formula	space group	system	expt.	functional	result
AuBe5-type Cu5Zr	-	(110) surface	-	r2SCAN	r2SCAN molecular adsorption energy of CH4 -0.13 eV
ferroelectric NbLiO3	R3c, no. 161	-	volume 10.62 Å³/atom (293 K, diffraction)	r2SCAN	volume 11 A^3/atom
Nb2CBi2	P-3m1, no. 164	-	-	r2SCAN	calculated band gap Eg 0.0 eV
HfOSe	P4/nmm	-	-	HSE06	calculated band gap Eg 1.7 eV